Calculated properties

Q: What does AM05 give for Pb2SeTe in R-3m?
A: The average volume per atom is 31.7 A^3/atom.

Task: estimate the SevenNet-0 (machine-learned potential) result for SnGe2Si3N8 in Pm (-3% uniaxial strain along [100]).
Answer: average volume per atom 12.1 A^3/atom

Q: What does DFT (LDA) give for Ti<sub>3</sub>TaCo<sub>12</sub> in R-3m ((0001) plane strained biaxially by +1.2%)?
A: The average volume per atom is 10.9 A^3/atom.

Q: What does DFT (PBEsol) give for orthorhombic NiGe in Pnma?
A: The average volume per atom is 13.1 A^3/atom.
As measured, it has a volume of 13.40 Å³/atom (diffraction).

Task: estimate the PET-OMAD-S (machine-learned potential) result for LiBSe2 in P3m1.
Answer: average volume per atom 17.8 A^3/atom

Task: estimate the DFT (r2SCAN) result for BiRuO<sub>3</sub> in R3m.
Answer: average volume per atom 13.1 A^3/atom

Q: What does PET-MAD-S 1.6 (machine-learned potential) give for CoGe<sub>2</sub> in Cmce?
A: The average volume per atom is 14.0 A^3/atom.

Task: estimate the DFT (LDA) result for Ge<sub>2</sub>SiN<sub>4</sub> in Pm (+1% [010] uniaxial strain).
Answer: average volume per atom 11.5 A^3/atom

Q: What does DFT (PBEsol) give for Ta<sub>2</sub>NbMoC<sub>3</sub> in R3m (at a pressure of 10 GPa)?
A: The average volume per atom is 11.5 A^3/atom.

Q: What does DFT (PBEsol) give for Co<sub>6</sub>Pd in C2/m ((100) plane strained biaxially by -3%)?
A: The average volume per atom is 10.8 A^3/atom.

Task: estimate the MACE-MPA-0 (machine-learned potential) result for In6PAs5 in P3m1.
Answer: average volume per atom 29.2 A^3/atom

Q: What does PET-OMAD-S (machine-learned potential) give for Li<sub>2</sub>NbBiO<sub>6</sub> in R3 (R3 configuration, 50% heteroatomic pairs)?
A: The average volume per atom is 12.8 A^3/atom.